DFT (r2SCAN) run on La2TiBiO6 (P4/mmm, tetragonal) finished: magnetic moment per atom = 0.07 μB/atom
PET-OMat-S (machine-learned potential) run on Mo5Al3 (I4/mcm, tetragonal) finished: B0 = 185 GPa
DFT-PBEsol run on InGaAl4N6 (Cm, monoclinic), -0.8% equibiaxial strain in (100) finished: a-axis lattice constant = 11.77 Å, b lattice parameter = 3.160 Å, unit-cell parameter c = 7.503 Å, mass density = 4.631 g/cm3, nearest-neighbor distance averaged over all atoms = 1.909 Å, minimum first-shell distance around In = 2.090 Å
revPBE+SOC run on ordered Ga0.5Al0.5As (P3m1, trigonal), +2.4% equibiaxial strain in (0001) finished: electron effective mass m* = 0.13 m0
DFT-PBE run on thallium monochloride (Fm-3m, cubic) finished: mean electronic dielectric constant ε∞ = 4.044; vs experimental value: TlCl (Pm-3m): electronic permittivity 5.1 (square of refractive index)
PET-OMat-S (machine-learned potential) run on CoPdGe2 (P21, monoclinic) finished: polycrystalline shear modulus in the Voigt-Reuss-Hill approximation = 31.82 GPa, modulus of elasticity (Hill average) = 86.63 GPa, Poisson's ratio (Hill) = 0.361, longitudinal acoustic velocity (polycrystalline average) = 4.032 km s⁻¹, polycrystalline transverse sound velocity = 1.881 km s⁻¹, elastic Debye temperature θD = 259.6 K
rev-vdW-DF2 run on SiSbCl (P3m1, trigonal) finished: average volume per atom = 25.3 Å^3/atom
DFT-PBE run on AuScTe2 (P4/mmm) finished: N(E) within ~0.4 eV of EF = 0.475 states/eV per atom
MACE-MPA-0 (machine-learned potential) run on KCu2VSe4 (Ama2, orthorhombic), -3% equibiaxial strain in (100) finished: total energy per atom referenced to zero strain = 6.910 meV atom⁻¹, direction-averaged in-plane stress σip (positive for tension) = -1.499 GPa
DFT-PBEsol run on Y2In2AlN5 (R-3m, rhombohedral) finished: harmonic average of the effective mass of holes over crystal directions = 0.618 m0
Buckingham (force field) run on titanium(IV) oxide (P3221, trigonal), -1.2% equibiaxial strain in (11-20) finished: average volume per atom = 21.3 Å^3/atom; vs experimental value: unstrained TiO2 (P42/mnm): volume 10.41 Å³/atom (diffraction)
TPSS run on Mg4TiSiO8 (P3m1, trigonal) finished: harmonic average of the effective mass of holes over crystal directions = 2.971 m0
DFT-PBE run on Pb2SrCl6 (I4/mmm, tetragonal) finished: formation enthalpy = -1.46 eV/atom
DFT-PBEsol run on ordered Hf0.5Zr0.5NBr, two-dimensional crystal finished: valence band maximum below the vacuum level = 6.07 eV
revPBE run on HfZrN2 (P-6m2) finished: N(E) within ~0.4 eV of EF = 0.270 states/eV per atom, E − E(P3m1 ordering) = 0.563 meV atom⁻¹
DFT-PBEsol run on Co2Pd (P-3m1), +1.5% uniaxial strain along [0001] finished: magnetic moment per atom = 1.27 μB/atom
DFT-PBE run on CaCdF4 (Cmmm, orthorhombic) finished: average volume per atom = 16.3 Å^3/atom
rSCAN run on Au3In (P-3m1, trigonal) finished: Fermi velocity averaged over the Fermi surface = 10.23 10⁵ m/s
DFT-PBEsol run on HfN (F-43m), -1% biaxial strain in the (110) plane finished: mass density = 11.13 g/cm3, nearest-neighbor distance averaged over all atoms = 2.102 Å, minimum first-shell distance around N = 2.102 Å, largest N–ligand distance in the first coordination shell = 2.108 Å, out-of-plane strain ε⊥ for the (110) orientation = 0.961 %; vs experimental value: unstrained HfN (cubic, Fm-3m): density 13.8 g/cm³ (298 K)
HSE06@PBE run on Rb3Cl2I (P-6m2), on the lattice of K3Cl2I finished: computed electronic band gap = 4.77 eV
DFT-PBE run on ordered SnSe1.25S0.75 (Cm, monoclinic), +1% uniaxial deformation along [100], cell otherwise fixed (remark: doubtful) finished: harmonic average of the effective mass of holes over crystal directions = 0.735 m0
DFT-PBEsol run on langasite-type Sr3Al3Si2TaO14 finished: polycrystalline shear modulus in the Voigt-Reuss-Hill approximation = 52.19 GPa, modulus of elasticity (Hill average) = 134.0 GPa, C11 = 154.5 GPa, C12 = 65.01 GPa, C13 = 74.21 GPa
vdW-DF-cx run on graphite (carbon) (P63/mmc, hexagonal), +3.38% shear deformation between [1-100] and [11-20] finished: total energy per atom referenced to zero strain = 13.08 meV atom⁻¹, shearing stress (τ) = 14.59 GPa
hybrid DFT (HSE06) run on Li4AgCuP2 (R3m, rhombohedral) finished: computed direct gap Eg,dir = 1.464 eV
HSE06@PBE run on indium monobromide (Cmcm, orthorhombic), under 4.5 GPa pressure finished: computed electronic band gap = 0.63 eV; vs experimental value: InBr (Cmcm): band gap 2.13 eV (an indirect exciton gap, at 2 K, by wavelength-modulated absorption, on a single crystal)
MACE-MPA-0 (machine-learned potential) run on KAu5 (P6/mmm) finished: min. optical phonon freq. at Γ (imag. as negative) = 55.76 cm^-1
DFT (r2SCAN) run on CdSiCS (P3m1), -1.5% uniaxial strain along [0001], other dimensions held finished: electron effective mass m* = 0.32 m0
PBE0@PBE run on ordered Na0.5Li0.5NbO3 (R3, rhombohedral), under 3 GPa pressure finished: computed electronic band gap = 5.80 eV
HSE06@PBE run on CdZn3STe3 (Pm) finished: computed direct gap Eg,dir = 1.511 eV
DFT (r2SCAN) run on In2GaP2Bi (P3m1, trigonal) finished: average volume per atom = 27.6 Å^3/atom
DFT-PBE run on ReSTe (F-43m, cubic) finished: min. optical phonon freq. at Γ (imag. as negative) = 85.62 cm^-1
revPBE run on ordered HfTa0.5Nb0.5C2 (Imma, orthorhombic), Imma site ordering, fraction of unlike pairs = 62% finished: N(E) within ~0.4 eV of EF = 0.278 states/eV per atom